compound, symmetry, method, theoretical minimum direct energy gap [eV], experiment
Ca2V2O7, C2/m, LAK, 3.828, "Ca2V2O7 (P-1): band gap 2.67 eV (powder, UV-visible absorption edge)"
ordered In0.2Al0.8Sb0.8P0.2, Cm, DFT-HSE06, 1.347, -
Zn3Hg3S4Se2, P3m1, HSEsol, 1.115, -
HfPtS3Se, Cm, optB86b-vdW, 0.603, -